r2SCAN+rVV10 gives Sn2TeSe6 in C2/m (remark: doubtful: it includes the strain energy of another functional's geometry) a ΔE$_{f}$ of -0.30 eV atom⁻¹.
PBEsol gives MnFeVGeN in Fmmm, orthorhombic (remark: doubtful) a ΔE$_{f}$ of -0.51 eV atom⁻¹.
HSE06 predicts that Au$_{5}$Ti$_{3}$ in P4/mmm, tetragonal (remark: doubtful: it includes the strain energy of another functional's geometry) has a ΔE$_{f}$ of -0.43 eV atom⁻¹.
LDA predicts that spinel SnGe$_{2}$N$_{4}$ has a ΔE$_{f}$ of -0.38 eV atom⁻¹.
PET-OMat-S (machine-learned potential) gives Ni$_{3}$CuCo$_{6}$Ru$_{6}$ in Fmm2, orthorhombic a ΔE$_{f}$ of 0.14 eV atom⁻¹.
r²SCAN predicts that Ta5Ga3 in I4/mcm has a ΔE$_{f}$ of -0.32 eV atom⁻¹. In experiments on Ta5Ga3 (I4/mcm), the formation enthalpy is -226.4 kJ/mol, or -0.2933 eV/atom (powder, direct synthesis calorimetry at 1373 K).
PET-MAD-S 1.6 (machine-learned potential) predicts that GaCu$_{2}$BSe$_{2}$S$_{2}$ in Ama2, orthorhombic has a ΔE$_{f}$ of -0.44 eV atom⁻¹.
PBEsol gives SnSc$_{4}$Mg$_{2}$Si$_{3}$ in Amm2, orthorhombic a ΔE$_{f}$ of -0.66 eV atom⁻¹.
r²SCAN predicts that TlAsTe$_{2}$ in R3m, rhombohedral has a ΔE$_{f}$ of -0.12 eV atom⁻¹.
r2SCAN+D4 predicts that In$_{2}$Sr$_{3}$P$_{4}$ in Pnnm, orthorhombic has a ΔE$_{f}$ of -1.01 eV atom⁻¹.
PBEsol gives BaSr2Zn in P4/mmm a ΔE$_{f}$ of -0.06 eV atom⁻¹.
r²SCAN gives Ni$_{6}$Ti$_{7}$ in R$\bar{3}$m, rhombohedral a ΔE$_{f}$ of -0.35 eV atom⁻¹.
PET-OMat-S (machine-learned potential) gives Ba2As5P in Cm a ΔE$_{f}$ of -0.60 eV atom⁻¹.
PBEsol predicts that ScGe$_{2}$TaO$_{8}$ in I$\bar{4}$m2, tetragonal has a ΔE$_{f}$ of -2.46 eV atom⁻¹.
MS-PBEl gives Ru$_{3}$MnNbTa in I4/mmm, tetragonal (remark: doubtful: it includes the strain energy of another functional's geometry) a ΔE$_{f}$ of -0.32 eV atom⁻¹.
PBEsol gives Bi$_{3}$Sn$_{2}$Au$_{6}$Sb in Amm2, orthorhombic a ΔE$_{f}$ of -0.06 eV atom⁻¹.
SOGGA predicts that Zn$_{3}$PtCa in Cmcm, orthorhombic (remark: doubtful: it includes the strain energy of another functional's geometry) has a ΔE$_{f}$ of -0.39 eV atom⁻¹.
SevenNet-l3i5 (machine-learned potential) predicts that ZnCd$_{2}$Mg$_{2}$S$_{5}$ in Cm, monoclinic has a ΔE$_{f}$ of -0.98 eV atom⁻¹.
r²SCAN gives Hf8B3C5 in I4/mmm a ΔE$_{f}$ of -0.89 eV atom⁻¹.
r2SCAN+D3(BJ) predicts that ScLa$_{3}$H$_{4}$I$_{8}$ in Imm2, orthorhombic has a ΔE$_{f}$ of -1.59 eV atom⁻¹.
MACE-MPA-0 (machine-learned potential) gives CuAgHf$_{2}$ in P4mm, tetragonal a ΔE$_{f}$ of -0.14 eV atom⁻¹.
HSE06 gives SnSiTe$_{3}$ in P$\bar{3}$1m, trigonal (remark: doubtful: it includes the strain energy of another functional's geometry) a ΔE$_{f}$ of -0.18 eV atom⁻¹.
r²SCAN gives RhCo$_{3}$TiMg$_{3}$ in I2$_{1}$2$_{1}$2$_{1}$, orthorhombic a ΔE$_{f}$ of -0.09 eV atom⁻¹.
PBEsol+D3(BJ) predicts that Zn$_{2}$Cd$_{4}$Se$_{3}$STe$_{2}$ in Cm, monoclinic (remark: doubtful: it includes the strain energy of another functional's geometry) has a ΔE$_{f}$ of -0.36 eV atom⁻¹.